Q: What does DFT-r2SCAN give for Ga2CuAuO4 [P-6m2]?
A: The electron band mass is 0.46 m₀.

Q: What does DFT-r2SCAN give for Ag4SrSb2 [R-3m] (uniaxial strain ∥ [11-20]: +2%)?
A: The lowest zone-center optical phonon frequency (negative if imaginary) is 38.25 cm⁻¹.

Task: estimate the DFT-PBEsol result for CoSn2 [I4/mcm].
Answer: phonon-limited basal-plane resistivity at 300 K 10.88 μΩ·cm, 300 K lattice-scattering resistivity along c 23.14 μΩ·cm, electron-phonon coupling constant λ 0.245 and electron mean free path (EMFP) at 300 K 11.56 nm

Q: What does DFT-PBEsol give for SrMnSn [P4/nmm] (remark: not the ground state)?
A: The lattice constant a is 4.644 Å, the length of lattice vector c is 7.375 Å, the D_calc is 5.455 g/cm^3, the mean nearest-neighbour (NN) spacing is 2.933 Å and the average nearest-neighbor distance around Sn (CN = 4) is 2.735 Å.
In the lab, it shows a = 4.659, c = 7.743 Å (diffraction).

Task: estimate the DFT-HSE06 result for GaZn2SrSi [I4mm] (uniaxial strain ∥ [100]: +2.4%).
Answer: calculated band gap Eg 0.00 eV

Q: What does DFT-PBEsol give for Au3KS2 [P-3m1]?
A: The atomic volume is 25.6 Å^3/atom.

Task: estimate the DFT-HSE06 result for MoZnSrBaO6 [F-43m].
Answer: calculated minimum direct band gap 3.789 eV

Q: What does PET-MAD-S 1.6 (machine-learned potential) give for Sc3InO6 [R-3] (remark: without LO-TO splitting)?
A: The maximum zone-center phonon frequency (no LO-TO splitting) is 647 cm⁻¹.

Q: What does DFT-r2SCAN give for Mg2KRbAs2 [P4mm]?
A: The electron band mass is 0.17 m₀.

Q: What does rev-vdW-DF2 give for RuTi2Hf [P4/mmm]?
A: The calculated band gap Eg is 0.00 eV.

Task: estimate the DFT (LDA) result for InMg5Si [P4/mmm] (remark: doubtful: the k-mesh, or the interpolation on it, may be too coarse).
Answer: near-Fermi-level density of states (DOS, window half-width ≈ 0.2 eV) 0.332 states/eV per atom

Q: What does DFT-r2SCAN give for InCd2CuSe4 [Cm] (remark: without LO-TO splitting)?
A: The maximum zone-center phonon frequency (no LO-TO splitting) is 205 cm⁻¹.

Task: estimate the DFT-r2SCAN result for AlB2-type zirconium diboride (biaxial ε∥ = -1%, (10-10) plane) (remark: without LO-TO splitting).
Answer: maximum zone-center phonon frequency (no LO-TO splitting) 802 cm⁻¹

Q: What does DFT-PBEsol give for LiRhO2 [R3m]?
A: The lowest zone-center optical phonon frequency (negative if imaginary) is 91.48 cm⁻¹.

Q: What does GAM give for Co2Al2GaSi [Imma]?
A: The atomic volume is 13.0 Å^3/atom.

Q: What does DFT-r2SCAN give for BaSrZn2SiGe [P3m1]?
A: The atomic volume is 25.7 Å^3/atom.

Q: What does DFT-HSE06 give for Al2GaScN4 [Cmmm] (uniaxial strain ∥ [100]: -1.2%)?
A: The calculated band gap Eg is 3.50 eV.

Task: estimate the DFT-PBEsol result for Zr4Ti3HfN2 [Fmmm].
Answer: atomic volume 16.4 Å^3/atom

Q: What does AM05 give for HgMg3Te4 [P-43m] (uniaxial strain ∥ [001]: +1.5%)?
A: The atomic volume is 34.1 Å^3/atom.

Task: estimate the EAM (force field) result for ZrAuAl [F-43m].
Answer: atomic volume 22.7 Å^3/atom

Q: What does AK13 give for In2BaO4 [P21/m]?
A: The mean high-frequency relative permittivity is 3.681 and the isotropically averaged refractive index n(λ → ∞) is 1.919.

Q: What does DFT-PBEsol give for GaCa3O [Pm-3m] ((001)-plane biaxial strain: +1.6%, cell clamped out of plane) (remark: without LO-TO splitting)?
A: The maximum zone-center phonon frequency (no LO-TO splitting) is 297 cm⁻¹.

Q: What does DFT-HSE06 give for Mg4BeSSe4 [R3m]?
A: The calculated minimum direct band gap is 3.584 eV and the directionally averaged hole effective mass (harmonic mean) is 0.609 m₀.

Q: What does DFT-PBEsol give for Zn2Au2YMg [P-3m1]?
A: The C33 is 111.9 GPa, the C44 is 26.75 GPa, the Poisson's ratio (Hill) is 0.334, the polycrystalline longitudinal elastic wave velocity vl is 3.833 km s⁻¹, the polycrystalline transverse sound velocity is 1.912 km s⁻¹ and the Debye temperature derived from elastic moduli is 241.7 K.